We ran rSCAN on the (001) surface of OsAl2 [I4/mmm] (4.1 Å film) (remark: doubtful) and found that its work function is 3.60 eV.
We ran r2SCAN meta-GGA on cesium at the potassium position (Cs_K) in K2LiNiF6 [Fm-3m, No. 225] (1/6 substitution) (remark: doubtful: the cell isn't fully relaxed) and found that its density of states within about 0.4 eV of the Fermi level is 0.152 states/eV per atom, its spin polarisation near the Fermi level is 19.68 %, its net spin moment of the cell is 4.239 μB and its largest spin moment on one atom is 2.066 μB.
When a (100) slab of HfSi2C3 [Imm2, No. 44] (4.8 Å thick) is calculated with HLE16, the work function is 5.06 eV.
When a neutral S vacancy (next to 3 In and 1 Sn) in MnSnIn4S8 [R3m] (28-atom cell) is calculated with r2SCAN meta-GGA (remark: not the ground state), the density of states within about 0.4 eV of the Fermi level is 0.136 states/eV per atom, the spin polarisation near the Fermi level is 6.58 %, the net spin moment of the cell is 9.076 μB and the largest spin moment on one atom is 4.316 μB.
When Sr2CuO3 [Immm] is calculated with r²SCAN+SOC, the density of states within about 0.4 eV of the Fermi level is 0.126 states/eV per atom.
When a neutral Bi vacancy (site 2 of 2) in Sc4AsSbBi2 [P2/m] (32-atom cell) is calculated with HSE06 hybrid DFT, the density of states within about 0.4 eV of the Fermi level is 0.199 states/eV per atom.
When a (11-20) slab of VWAl [P3m1, No. 156] (4.3 Å thick) is calculated with MS0, the work function is 4.53 eV.
We ran DFT (PBEsol) on palladium at the gold position (Pd_Au) (10-fold site) in Au2CuSn [R3m, No. 160] (1/16 substitution) and found that its density of states within about 0.4 eV of the Fermi level is 0.351 states/eV per atom.
We ran WC on Au3Cu [P63/mmc, No. 194] and found that its volume is 16.1 Å³/atom. When Au3Cu (Pm-3m) is measured, the volume is 15.58 Å³/atom (diffraction).
When the (100) surface of CaPd2Sn [Pna21] (7.5 Å film) is calculated with DFT-LDA (remark: doubtful: it includes the strain energy of another functional's geometry), the surface energy is 1.20 J/m2.
When ZrNi2Si2 [I4/mmm] is calculated with vdW-DF2, the density of states within about 0.4 eV of the Fermi level is 0.596 states/eV per atom.
We ran HSEsol on sulfur at the nitrogen position (S_N) (site 3 of 3) in Nb2Mo3N5 [P-6m2, No. 187] (1/20 substitution) and found that its density of states within about 0.4 eV of the Fermi level is 0.310 states/eV per atom.
We ran PET-OMat-S (machine-learned potential) on a (010) slab of ordered Sn0.2Ge0.8Te [Cm, No. 8] (8.4 Å thick) and found that its surface energy is 0.21 J/m2.
We ran rev-vdW-DF2 on an isolated sheet of Cu2MoSe4 [P-42m, No. 111] (2L) and found that its theoretical smallest direct gap is 1.080 eV.
We ran HSE06 hybrid DFT on titanite-type CaAlSiO4F and found that its lattice constant a is 6.460 Å, its lattice constant b is 8.497 Å and its lattice constant c is 6.958 Å. When it is measured, a = 6.435 Å (single crystal, single-crystal synchrotron XRD, on the paper's own axes).
When a neutral arsenic-on-phosphorus antisite (As_P) in In2Ga2PAs3 [Fmm2, No. 42] (32-site supercell) is calculated with HSE06 hybrid DFT, the theoretical widest gap near the Fermi level is 0.858 eV and the theoretical gap between filled and empty levels is 0.858 eV.
When the neutral selenium self-interstitial (Se_i) in Y5SiSe4 [I4/m, No. 87] (30-atom supercell, referenced to the pure elements) is calculated with HSE06 hybrid DFT (remark: doubtful: it includes the strain energy of another functional's geometry), the formation energy is 1.66 eV.
When the (11-20) surface of Ag2PdSn [P-6m2] (9.0 Å film) is calculated with HLE17, the density of states within about 0.2 eV of the Fermi level is 0.393 states/eV per atom.
When In substituting for Pt in fluorite-type PtAl2 [Fm-3m] (1 in 16) is calculated with DFT-LDA (remark: doubtful: it includes the strain energy of another functional's geometry), the substitution energy is 2.89 eV.
When A15 Mo3Sn [Pm-3n, No. 223] is calculated with vdW-DF3-opt1, the density of states within about 0.4 eV of the Fermi level is 0.592 states/eV per atom.
We ran PET-OMat-S+D3(BJ) (machine-learned potential) on antimony at the tin position (Sb_Sn) (site 2 of 5) in Sn5Ge8Si [Cm, No. 8] (1/15 substitution) and found that its substitution energy is 0.39 eV.
We ran PBEsol+DMFT on VSiSb [P4/nmm] and found that its largest lasting moment of a d shell in the paramagnet is 0.126 μB, its largest instantaneous moment of a d shell is 1.835 μB and its mass enhancement of the quasiparticles is 1.216.
We ran HSE06 hybrid DFT on a (100) slab of PtNi2Cu5 [I4/mmm, No. 139] (5.4 Å thick) and found that its magnetic moment is 0.22 μB/atom.
We ran r2SCAN meta-GGA on Mo3As [Pm-3n, No. 223] and found that its formation energy is -0.01 eV/atom.